crystal  space group  system  theory  remark  result  experiment
FeCoSn  P3m1  -  DFT-PBEsol  -  density of states N(E) averaged over approximately EF ± 0.2 eV 0.417 states/eV per atom; spin polarization around the Fermi energy 28.30 %; largest single-site spin moment (m_max) 2.763 Bohr magnetons  -
Ti3Te4  C2/m  on the lattice of Ga3Te4  DFT (r2SCAN)  -  density of states N(E) averaged over approximately EF ± 0.2 eV 0.508 states/eV per atom; spin polarization around the Fermi energy 98.59 %; largest single-site spin moment (m_max) 1.366 Bohr magnetons  -
rhombohedral LaNiO3  -  -  r²SCAN+SOC  -  density of states N(E) averaged over approximately EF ± 0.2 eV 0.298 states/eV per atom  -
AsTe  Fm-3m  +3.6% shear strain between [001] and [110]  DFT-PBEsol  -  density of states N(E) averaged over approximately EF ± 0.2 eV 0.499 states/eV per atom; average Fermi velocity 15.64 10⁵ m/s  -
CrMoIr2  P2/m, monoclinic  in the CrFeIr2 lattice  DFT (r2SCAN)  -  density of states N(E) averaged over approximately EF ± 0.2 eV 0.670 states/eV per atom  -
Co4NiAl5  P4/mmm, tetragonal  -  MS1  -  density of states N(E) averaged over approximately EF ± 0.2 eV 0.465 states/eV per atom  -
TaW2Pb  Ama2, orthorhombic  -  WC  -  density of states N(E) averaged over approximately EF ± 0.2 eV 0.495 states/eV per atom  -
W2CoIrSi2  R-3m, rhombohedral  in the W2CoNiSi2 lattice  hybrid DFT (HSE06)  -  density of states N(E) averaged over approximately EF ± 0.2 eV 0.400 states/eV per atom  -
Zn2LaAuTe4  P2/m, monoclinic  pressurized to 3 GPa  DFT (r2SCAN)  doubtful: the cell's symmetry or starting geometry may have kept it from a lower structure  density of states N(E) averaged over approximately EF ± 0.2 eV 0.199 states/eV per atom  -
1T-TiSe2  -  pressurized to 0.5 GPa  LDA+SOC  -  density of states N(E) averaged over approximately EF ± 0.2 eV 0.343 states/eV per atom; average Fermi velocity 3.633 10⁵ m/s  -
LaIrPd  Imma  +1.5% biaxial strain in the (001) plane  r²SCAN+SOC  -  density of states N(E) averaged over approximately EF ± 0.2 eV 0.613 states/eV per atom  -
Ta3MoCo3Al  P-6m2  -  DFT (r2SCAN)  -  density of states N(E) averaged over approximately EF ± 0.2 eV 0.786 states/eV per atom  -
V3Ag  Pm-3m  at 2.5 GPa  LDA (VWN)  -  density of states N(E) averaged over approximately EF ± 0.2 eV 1.666 states/eV per atom; average Fermi velocity 2.418 10⁵ m/s  -
Pd5CdSb  P4/mmm  -  DFT (r2SCAN)  -  density of states N(E) averaged over approximately EF ± 0.2 eV 0.327 states/eV per atom  -
GeSnO2I2  P4mm  -  rev-vdW-DF2  -  density of states N(E) averaged over approximately EF ± 0.2 eV 0.379 states/eV per atom  -
Hf2Co3Ni4  C2/m  -  DFT (r2SCAN)  -  density of states N(E) averaged over approximately EF ± 0.2 eV 0.716 states/eV per atom; spin polarization around the Fermi energy -29.00 %; largest single-site spin moment (m_max) 1.578 Bohr magnetons  -
TaCuTe2  P21/m, monoclinic  -  DFT-PBEsol  -  density of states N(E) averaged over approximately EF ± 0.2 eV 0.306 states/eV per atom  -
NiAs-type TiTe  P63/mmc, hexagonal  pressurized to 3 GPa  optB86b-vdW  -  density of states N(E) averaged over approximately EF ± 0.2 eV 0.641 states/eV per atom; average Fermi velocity 2.095 10⁵ m/s  -
TiNi2Zn  P4/mmm, tetragonal  -  DFT-PBEsol  -  density of states N(E) averaged over approximately EF ± 0.2 eV 0.844 states/eV per atom; average Fermi velocity 2.892 10⁵ m/s  -
CoAl2Ga2  C2/m, monoclinic  -  DFT (r2SCAN)  -  density of states N(E) averaged over approximately EF ± 0.2 eV 0.329 states/eV per atom  -
Ti2V2C3  R-3m  -  hybrid DFT (HSE06)  -  density of states N(E) averaged over approximately EF ± 0.2 eV 0.561 states/eV per atom  -
Sc2PdSb3  P-4m2, tetragonal  +0.75% (001) biaxial strain  DFT-PBEsol  -  density of states N(E) averaged over approximately EF ± 0.2 eV 0.674 states/eV per atom; strain-induced change in total energy 1.173 meV/atom; average in-plane normal stress (+ tensile, − compressive) 0.972 GPa  -
IrPd5  C2/m  on the lattice of IrNi5  r²SCAN-L  -  density of states N(E) averaged over approximately EF ± 0.2 eV 1.151 states/eV per atom  -
HfPd2In  P4/mmm, tetragonal  +1.6% (001) biaxial strain  DFT-PBEsol  -  density of states N(E) averaged over approximately EF ± 0.2 eV 0.554 states/eV per atom; average Fermi velocity 3.725 10⁵ m/s; strain-induced change in total energy 5.456 meV/atom; average in-plane normal stress (+ tensile, − compressive) 2.982 GPa  -
HgSnBi2  Fm-3m, cubic  -  hybrid DFT (HSE06)  doubtful  density of states N(E) averaged over approximately EF ± 0.2 eV 0.502 states/eV per atom; average Fermi velocity 10.85 10⁵ m/s  -
La3RuGa  Fmmm, orthorhombic  -  SCAN+rVV10  -  density of states N(E) averaged over approximately EF ± 0.2 eV 0.638 states/eV per atom  -
Sr2MnMoO6  I4/m  -  vdW-DF-cx  doubtful  density of states N(E) averaged over approximately EF ± 0.2 eV 0.314 states/eV per atom; spin polarization around the Fermi energy -38.87 %; largest single-site spin moment (m_max) 2.250 Bohr magnetons  Sr2MnMoO6 (P21/c): ordered moment 4.17 μB (for Mn, 1.8 K, neutron powder diffraction)
C  I4/mmm  -  rVV10  -  density of states N(E) averaged over approximately EF ± 0.2 eV 0.420 states/eV per atom; average Fermi velocity 7.717 10⁵ m/s  -
Pd4SnSb  P4mm, tetragonal  -  DFT (r2SCAN)  -  density of states N(E) averaged over approximately EF ± 0.2 eV 0.446 states/eV per atom  -
BaLi4Y4  I4/mmm  -  DFT (r2SCAN)  -  density of states N(E) averaged over approximately EF ± 0.2 eV 1.004 states/eV per atom; elastic stiffness constant C11 47.94 GPa; elastic stiffness constant C12 1.64 GPa; elastic stiffness constant C13 11.06 GPa; elastic stiffness constant C33 43.18 GPa; elastic stiffness constant C44 10.16 GPa  -
TaWMo4RuIr  Pmm2  -  WC  -  density of states N(E) averaged over approximately EF ± 0.2 eV 1.109 states/eV per atom  -
BaHgP  P63/mmc  -  rev-vdW-DF2  -  density of states N(E) averaged over approximately EF ± 0.2 eV 0.826 states/eV per atom  -